compound	symmetry	case	method	mean atomic volume [Å3/atom]	lab value
Cs8Cu16ZrV7Se32	P1	-	r²SCAN+rVV10	26.1	-
Hf6C5Cl	C2/m, #12	-	DFT (r2SCAN)	13.4	-
La2GeS	R-3m, #166	-	DFT (r2SCAN)	28.6	-
Zr2Zn3Ga3	Pmmm, #47	-	DFT (r2SCAN)	16.4	-
US2O9	P-1, #2	-	r²SCAN+rVV10	13.7	-
Tl4GeI6	P4/mnc	-	r²SCAN+rVV10	36.9	-
Ba3P2	I-42d	-	hybrid DFT (HSE06)	35.6	-
Li4Cu3Mn3Sn2O16	Cm	-	DFT (r2SCAN)	10.0	-
LaRhGa3	Cmcm	-	DFT (r2SCAN)	19.4	-
β-Si3N4	-	without spin polarization	DFT (r2SCAN)	10.4	Si3N4 (P63/m): volume 10.39 Å³/atom (200 K, diffraction)
Zr2Nb2C3	C2/m, #12	-	DFT (r2SCAN)	13.8	-
CuPt2S4	P2/m	-	DFT (r2SCAN)	17.9	-
V5Ge	P-3c1	-	DFT (r2SCAN)	13.3	-
BaCuS3	P2_1/c, #14	-	r²SCANh	24.6	-
ScCu3	I4/mmm, #139	-	DFT (r2SCAN)	13.9	-
Li5Ti3O8	C2, #5	-	DFT (r2SCAN)	8.9	-
In5As3Se3	Cm, #8	-	hybrid DFT (HSE06)	29.4	-
NaAlTe2	I-42d	-	r²SCAN+rVV10	33.0	-
Zn7Ni8PdO16	R-3m, #166	-	r²SCAN+U	9.6	-
LaY15Si16	Cmm2, #35	-	DFT (r2SCAN)	22.0	-
MgZr3N	Pm-3m, #221	-	DFT (r2SCAN)	18.4	-
TaSe2	P6_3/mmc, #194	-	vdW-DF-cx	21.2	volume 21.58 Å³/atom (diffraction)
SrYCuS3	Pnma, #62	-	DFT (r2SCAN)	21.8	-
CaAl12	I4/mmm	-	DFT (r2SCAN)	17.6	-